Simulation summary

- TiGe2O6 (space group C2/c): rigid-ion Morse (force field) cell volume per atom 12.9 Å³/atom
- wurtzite InP (space group P63mc): PBEsol theoretical bandgap 0.66 eV; vs measured: InP (P63mc): band gap 1.42 eV (nanostructure, 300 K, photoluminescence)